Task: estimate the DFT-LDA result for a (110)-oriented surface of Pb₅SSe₂Te₂ (#107) (thickness t = 8.8 Å).
Answer: ionization potential 4.85 eV

Q: What does r²SCAN+D3(BJ) give for a free-standing 2D crystal of 4H-GaSe (layer count 1)?
A: The ionization potential is 6.06 eV.
When GaSe (P-6m2) is measured, the ionisation energy is 5.4 eV (ultraviolet photoemission in ultrahigh vacuum).

Q: What does r²SCAN+D3(BJ) give for a free-standing 2D crystal of SSiTe (#14) (layer count 1)?
A: The ionization potential is 5.86 eV.

Task: estimate the vdW-DF3-opt2 result for a free-standing 2D crystal of BiCuSeTe.
Answer: ionization potential 5.12 eV

Q: What does HSE06 hybrid DFT give for a (001)-oriented surface of Ag₂S (#19) (thickness t = 10.6 Å)?
A: The ionization potential is 5.97 eV.

Q: What does r2SCAN meta-GGA give for a (100)-oriented surface of CdHg₂Te₅Zn₂ (#119) (thickness t = 4.5 Å)?
A: The ionization potential is 5.27 eV.

Task: estimate the DFT (PBEsol) result for a neutral O vacancy (V_O) (site 2 of 3) in a sheet of As₂O₃ (simulation box of 20 atoms).
Answer: ionization potential 5.26 eV

Q: What does SG4 give for a (010)-oriented surface of Cd₄HgSe₂Te₃ (#160) (thickness t = 4.5 Å)?
A: The ionization potential is 5.33 eV.

Task: estimate the GAM result for a (100)-oriented surface of AgPS₄Zn (#82) (thickness t = 5.7 Å).
Answer: ionization potential 6.16 eV

Task: estimate the DFT (PBEsol) result for the (10-10) surface of TeO3 (R-3c) (4.3 Å film) (remark: doubtful: the cells may differ in a second way, such as a distortion that only some of them made, so their differences needn't come from the stated change).
Answer: ionization potential 8.91 eV

Q: What does DFT-LDA give for the (110) surface of La3CuO6 (P2/m) (12.6 Å film)?
A: The ionization potential is 5.44 eV.

Q: What does r2SCAN meta-GGA give for a (001)-oriented surface of Br₃CsZn (#12) (thickness t = 11.6 Å)?
A: The ionization potential is 6.56 eV.

Task: estimate the HSE12 result for the (11-20) surface of Al5P2As2Sb (R3m) (8.0 Å film).
Answer: ionization potential 5.74 eV

Task: estimate the r²SCAN+SOC result for a (010)-oriented surface of Cd₂S₂TeZn (#8) (thickness t = 4.1 Å).
Answer: ionization potential 6.00 eV

Task: estimate the HLE16 result for the (001) surface of CoPSe (Pbca) (16.6 Å film).
Answer: ionization potential 6.20 eV

Q: What does HSE06 hybrid DFT give for a (112̄0)-oriented surface of Al₂N₄ScY (#160) (thickness t = 6.2 Å)?
A: The ionization potential is 4.36 eV.

Q: What does HSE06+D3(BJ) give for a free-standing 2D crystal of Pt₂S₁₀Sn₃ (#12) (2-layer-thick film)?
A: The ionization potential is 6.88 eV.

Q: What does DFT-LDA give for a free-standing 2D crystal of Ga₂SeTe (#186) (layer count 1) (remark: doubtful)?
A: The ionization potential is 5.68 eV.

Q: What does WC give for a (100)-oriented surface of Ga₂InP₂Sb (#44) (thickness t = 8.1 Å)?
A: The ionization potential is 4.77 eV.

Task: estimate the TPSS result for a neutral Sn-on-S antisite defect (Sn_S) (3-fold site) in a sheet of S₃Sn₂ (simulation box of 30 atoms) (remark: doubtful).
Answer: ionization potential 5.23 eV

Task: estimate the DFT-LDA result for the (010) surface of Sc2GaAlN4 (C2/m) (7.7 Å film).
Answer: ionization potential 4.22 eV

Task: estimate the HSE06+D3(BJ) result for a free-standing 2D crystal of Ga₂SSe (#6) (2-layer-thick film).
Answer: ionization potential 6.19 eV

Task: estimate the rev-vdW-DF2 result for a sheet of SbSeO (C2) (3 layers).
Answer: ionization potential 5.21 eV

Task: estimate the DFT-LDA result for a (101̄0)-oriented surface of Pb₂SeSn₂Te₃ (#166) (thickness t = 6.4 Å).
Answer: ionization potential 4.78 eV

Q: What does DFT (PBEsol) give for a (100)-oriented surface of Ag₂GaInTe₄ (#121) (thickness t = 15.7 Å)?
A: The ionization potential is 4.55 eV.

Task: estimate the r2SCAN meta-GGA result for a free-standing 2D crystal of Mn₂NiO₈.
Answer: ionization potential 8.21 eV

Q: What does TASK give for a (010)-oriented surface of NaO (#71) (thickness t = 4.8 Å)?
A: The ionization potential is 3.27 eV.

Task: estimate the HSE06 hybrid DFT result for the (100) surface of RuPS (P21/c) (10.7 Å film).
Answer: ionization potential 5.57 eV

Q: What does r2SCAN meta-GGA give for the (010) surface of Cd3Se2Te (Fdd2) (6.6 Å film)?
A: The ionization potential is 5.79 eV.

Task: estimate the r²SCAN+D3(BJ) result for the (010) surface of IrAsTe (Pca21) (12.3 Å film).
Answer: ionization potential 5.13 eV

Task: estimate the BEEF-vdW result for a (112̄0) thin film of KS₂Yb (thickness ≈ 8 Å) (remark: 4f levels left out).
Answer: ionization potential 4.82 eV

Task: estimate the HSE03+SOC result for a (110)-oriented surface of In₂SSn (#122) (thickness t = 6.6 Å).
Answer: ionization potential 4.59 eV